1. SrO [P6₃/mmc]: r2SCAN average volume per atom 16.9 A^3/atom [experimental value: SrO (Fm-3m): volume 14.99 Å³/atom (diffraction)]
2. AgAuIn₄ [P4/mmm]: r2SCAN average volume per atom 23.9 A^3/atom
3. Pt4Mg3In5 [P-43m]: PET-OMat-S (machine-learned potential) average volume per atom 21.9 A^3/atom
4. TaNb₂Ag₆In₃ [Cmmm]: BEEF-vdW average volume per atom 19.5 A^3/atom
5. Al2SnO5 [Cmcm]: r2SCAN average volume per atom 10.9 A^3/atom
6. CaSrSTe [R3m]: PBEsol average volume per atom 28.7 A^3/atom
7. AlGaV₂O₈ [Cm]: MACE-MPA-0 (machine-learned potential) average volume per atom 11.5 A^3/atom
8. La₂LuScO₆ [P2₁/c]: r2SCAN average volume per atom 14.0 A^3/atom
9. ordered Mg₀.₂₅Zn₀.₇₅Se [R3m]: PET-MAD-S 1.6 (machine-learned potential) average volume per atom 23.6 A^3/atom
10. Hf₃NbC₂N₂ [P4mm]: WC average volume per atom 11.7 A^3/atom
11. Cs₂N₃I [P4/mbm]: PET-MAD-S 1.6 (machine-learned potential) average volume per atom 30.4 A^3/atom
12. Zr₅VAu₂ [P4̄m2]: PET-OMat-S (machine-learned potential) (remark: not the ground state) average volume per atom 20.1 A^3/atom